Calculated properties

When MgZnBr4 (space group Cmmm, #65) is calculated with DFT-PBE, the volume is 27.6 A^3/atom.
When In2GaAlS6 (space group P-6m2) (at 2 GPa) is calculated with DFT-PBE, the change in cell volume is -2.451 %.
When MnCo (space group P-6m2, #187) (in the TiCo lattice) is calculated with DFT (LDA), the net magnetization is 1.79 μB per atom.
When InGaSeTe (space group Cm) is calculated with DFT-PBEsol, the lattice parameter a is 17.79 Å, the b lattice parameter is 4.153 Å, the c lattice constant is 8.225 Å, the D_calc is 6.594 g/cm3, the mean distance to the closest neighbouring atom is 2.813 Å and the conventional unit-cell parameter β is 103.4 degrees.
When GaAlAsSb (space group P3m1) (at 1.5 GPa) is calculated with DFT-PBEsol, the lowest ω_opt(Γ) (< 0 if imaginary) is 43.53 cm⁻¹.
We ran WC on zinc-blende SiGe and found that its formation enthalpy is 0.03 eV/atom.
We ran DFT-PBEsol on HfNb2TiO8 (space group Cmm2) and found that its volume is 11.6 A^3/atom.
We ran DFT-r2SCAN on B1 sodium fluoride (at 2 GPa) and found that its m.p. is 1515 K. In experiments on NaF (Fm-3m) at ambient pressure, the melting point is 1265 K.
When Ca2Ni6P5 (space group I4/mmm, #139) is calculated with DFT-PBEsol, the lattice parameter a is 3.825 Å, the c lattice constant is 23.59 Å, the D_calc is 5.649 g/cm3, the mean distance to the closest neighbouring atom is 2.352 Å, the min. Ni–1NN distance is 2.238 Å and the maximum distance from Ni to its first-shell neighbors is 2.705 Å.
We ran DFT-PBEsol on NiSn (space group Pnma, #62) (uniaxial [001] strain of -2.25%) and found that its volume is 16.1 A^3/atom. Experiment gives unstrained NiSn (P63/mmc) a volume of 18.18 Å³/atom (diffraction).
When Al3B3N4Sb2 (space group P3m1, #156) is calculated with PBE+D3(BJ) (remark: doubtful: the cell may not be fully relaxed), the D_calc is 3.019 g/cm3 and the c lattice constant is 30.73 Å.
We ran WC on FePtNi (space group P3m1, #156) and found that its DOS near EF (about ±0.2 eV) is 0.894 states/eV per atom, its average band velocity magnitude at EF is 3.953 10⁵ m/s, its electron spin polarization in an energy window around EF is -57.76 % and its max. atomic spin moment ms is 2.832 Bohr magnetons.
We ran DFT-PBEsol on Co2OS (space group P-6m2, #187) (at 10 GPa) (remark: without LO-TO splitting) and found that its top zone-centre optical mode is 458 cm⁻¹.
When altaite (lead(II) telluride) ((111) plane strained biaxially by +1.6%) is calculated with DFT (LDA), the lattice parameter a is 6.421 Å, the D_calc is 8.406 g/cm3, the mean distance to the closest neighbouring atom is 3.211 Å, the min. Te–1NN distance is 3.211 Å, the maximum distance from Te to its first-shell neighbors is 3.211 Å and the strain along the (111) plane normal is -1.756 %. Experimentally, unstrained PbTe (Fm-3m) has a = 6.45 Å (286 K). Experimentally, unstrained PbTe (NaCl-type, Fm-3m) has a density of 8.219 g/cm³.
When TiNb2N3 (space group P-3m1, #164) is calculated with DFT (LDA), the DOS near EF (about ±0.2 eV) is 0.436 states/eV per atom.
We ran DFT-PBE on a free-standing 2D crystal of germanium monoselenide (-1% in-plane uniaxial strain perpendicular to the shortest lattice vector) and found that its calculated E_gap is 0.86 eV.
We ran RPBE on Cu2SnBi (space group P-6m2, #187) (remark: doubtful) and found that its average band velocity magnitude at EF is 8.246 10⁵ m/s.
We ran r²SCAN+D3(BJ) on TlGaPAs (space group Pmm2, #25) and found that its lowest ω_opt(Γ) (< 0 if imaginary) is 51.10 cm⁻¹.
We ran WC on a free-standing 2D crystal of gallium(II) telluride (+3% in-plane uniaxial strain perpendicular to the shortest lattice vector) (remark: doubtful) and found that its conduction-band effective mass is 0.28 m₀.
When a sheet of GeAsSe (+2% uniaxial strain in its plane, at right angles to a shortest lattice vector, other dimensions held) is calculated with DFT-PBE, the IP is 5.66 eV.
We ran PET-OMat-S (machine-learned potential) on ZrNbTi2Ge2Si6 (space group C2, #5) and found that its B0 is 132 GPa.
We ran DFT-r2SCAN on Au4CuIn2Sn (space group Pmm2) (remark: doubtful: the k-mesh, or the interpolation on it, may be too coarse) and found that its DOS near EF (about ±0.2 eV) is 0.328 states/eV per atom.
We ran DFT-PBE on KScNb2O6 (space group P4/mmm, #123) (at 5 GPa) and found that its DOS near EF (about ±0.2 eV) is 0.492 states/eV per atom.
When HfNbN2 (space group P-6m2, #187) is calculated with DFT-PBEsol, the lattice parameter a is 3.024 Å, the c lattice constant is 5.499 Å, the D_calc is 11.42 g/cm3 and the mean distance to the closest neighbouring atom is 2.211 Å.